Simulation summary

Within LDA+SOC, Al4Cl4SSe3 (P3m1, trigonal) is found to have a calculated band-gap energy of 3.23 eV.

Cu-site Pd (PdCu) (site 2 of 3) in Al6Co2Cu3Ni (Cm, monoclinic) (1 of 9 replaced) was studied in BEEF-vdW, where its average DOS within approximately ±0.4 eV of the Fermi level equals 0.361 states/eV per atom and its spin polarisation in the vicinity of the Fermi level equals -4.04 %.

Within DFT (PBEsol), neutral As on the Mg site (AsMg) (12-fold site) in As2MgPd4 (P1, triclinic) (28-atom supercell, referenced to the pure elements) is found to have a formation energy of 1.09 eV.

A neutral O vacancy in Ca9Sn3O2 (P-3m1) (28-atom cell) was studied in DFT (r2SCAN), where its mean outward displacement of first-shell atoms from the defect site equals 0.071 Å and its largest atomic shift in the host crystal equals 0.079 Å.

Within DFT (PBEsol), a neutral La-on-Pd antisite in La2Pd2In (P4/mbm) (30-atom cell, from the pure elements) is found to have a formation energy of 2.62 eV.

Within DFT (r2SCAN), La2CoAuC (P4/mmm) is found to have a calculated band-gap energy of 0.00 eV.

Ag2Cu (P3m1, trigonal) was studied in HSEsol, where its average DOS within approximately ±0.4 eV of the Fermi level equals 0.221 states/eV per atom.

Within DFT (PBEsol), PtBrCl2 (C2/c) is found to have a volume per atom of 23.9 Å3/atom.

Within DFT (PBEsol), a (11-20)-oriented BaCuSr2 surface (R-3m, rhombohedral) (film thickness 10.9 Å) is found to have a WF of 2.57 eV.

a (110)-oriented AsAuKRb surface (Ama2, orthorhombic) (film thickness 9.7 Å) was studied in vdW-DF3-opt1, where its EA equals 1.86 eV.

A neutral vacant Nb site (VNb) (next to 3 Cu, 1 Ru and 4 W) in CuNb4RuW2 (R-3m, rhombohedral) (32-atom supercell, referenced to the pure elements) was studied in SevenNet-l3i5 (machine-learned potential), where its formation energy equals 2.31 eV.

The (001) surface of monoclinic NiCo2Se4 (C2/m) (5.3 Å film) was studied in TM, where its average DOS within approximately ±0.2 eV of the Fermi level equals 0.910 states/eV per atom.

LaNiAl4Ge2 (R-3m) was studied in PET-OMat-S (machine-learned potential), where its second-order elastic constant C44 equals 45.02 GPa, its νH equals 0.264, its longitudinal wave velocity of the polycrystalline aggregate equals 5.373 km s⁻¹, its aggregate shear-wave velocity VS equals 3.044 km s⁻¹ and its θD^el equals 372.4 K.

A (110) thin film of RuTa5W4 (approximately 9 Å thick, with Co on the outermost Ru sites) was studied in hybrid DFT (HSE06), where its calculated band-gap energy equals 0.00 eV.

a (11-20)-oriented CdHg3Te5Zn surface (R3m, rhombohedral) (film thickness 4.5 Å) was studied in DFT (LDA) (remark: doubtful: it includes the strain energy of another functional's geometry), where its surface energy equals 0.24 J/m².

a (110)-oriented Ir3Ru surface (P4/mmm, tetragonal) (film thickness 9.5 Å) was studied in DFT (PBEsol), where its WF equals 5.47 eV.

Within DFT (PBEsol), Ge3NiPt5 (Amm2, orthorhombic) is found to have a volume per atom of 14.7 Å3/atom.

Within hybrid DFT (HSE06), a neutral vacant Ba site (VBa) in BaITe (C2/m, monoclinic) (30-atom supercell, referenced to the pure elements) (remark: doubtful: it includes the strain energy of another functional's geometry) is found to have a formation energy of 5.36 eV.

Within DFT (r2SCAN), In substituting for Mg (site 2 of 4) in Ca3Mg7Ag4 (C2/m) (1 in 21) is found to have a substitutional energy of -0.49 eV.

Within DFT (PBEsol), a neutral vacant Ni site (VNi) (next to 8 Mn and 4 Ni) in Mn5Ni6Pt (Pmmm, orthorhombic) (24 atoms/cell) is found to have an average DOS within approximately ±0.4 eV of the Fermi level of 1.049 states/eV per atom, a spin polarisation in the vicinity of the Fermi level of 26.13 %, a M_tot per cell of 40.78 μB and a largest single-site spin moment (m_max) of 3.425 μB.

Within rev-vdW-DF2, a neutral W-on-Ta antisite in TaNb2WSe8 (Pmm2) (48-atom cell, from the pure elements) is found to have a formation energy of 0.77 eV.

a (010)-oriented Al6NiTi surface (C2/m, monoclinic) (film thickness 9.8 Å) was studied in DFT (PBEsol), where its WF equals 4.27 eV.

Within DFT (r2SCAN), Pb5STe4 (Immm) (remark: doubtful) is found to have an effective mass of electrons of 0.18 mₑ.

Within vdW-DF2, a (11-20) thin film of Cu3Sr (approximately 10 Å thick, with Au on the outermost Cu sites) is found to have a WF of 3.88 eV.

Within DFT (r2SCAN), the (11-20) surface of TaMo2C (P63/mmc) (7.5 Å film) is found to have a mean nearest-neighbor separation of 2.226 Å, a distance between the top and bottom atomic planes of the slab of 6.326 Å and a shortest interatomic distance of 2.006 Å.

Within DFT (r2SCAN), a neutral Ir-on-Al antisite in TaIrAl (P-62m) (27-atom cell, from the pure elements) is found to have a formation energy of -0.21 eV.

Within SevenNet-l3i5 (machine-learned potential), Hf2N3V (P-3m1, trigonal) is found to have a volume per atom of 10.6 Å3/atom.

AgAuInPd (I-4m2, tetragonal) was studied in DFT (PBEsol), where its incompressibility equals 142 GPa.

Within DFT (r2SCAN), Sb substituting for Sn (site 2 of 4) in Sn4SiGe5 (Cm) (1 in 12) is found to have a length of lattice vector a of 14.11 Å, a b of 4.277 Å, a cell length c of 10.43 Å, an average nearest-neighbor distance at the 4-coordinate dopant site of 2.688 Å and a relative change in volume per atom of 0.781 %.

When bulk Hf3N4 (I-43d) is measured, the band gap is 1.8 eV (at an unstated temperature, by x-ray absorption and emission). a (11-20)-oriented Hf3N4 surface (R-3m, rhombohedral) (film thickness 8.5 Å) was studied in mTASK, where its calculated minimum vertical band gap equals 2.146 eV.

Within PBEsol+DMFT, As4Ca2Ni3Ti (C222, orthorhombic) is found to have a largest long-lived d-shell local moment in the paramagnetic state of 0.278 μB and an instantaneous d-shell moment (maximum over sites) of 1.660 μB.

Within PET-OMat-S (machine-learned potential), AlInSe2 (R3m, rhombohedral) is found to have a minimum optical phonon frequency ω_min at the Γ point (imaginary modes negative) of 41.75 1/cm.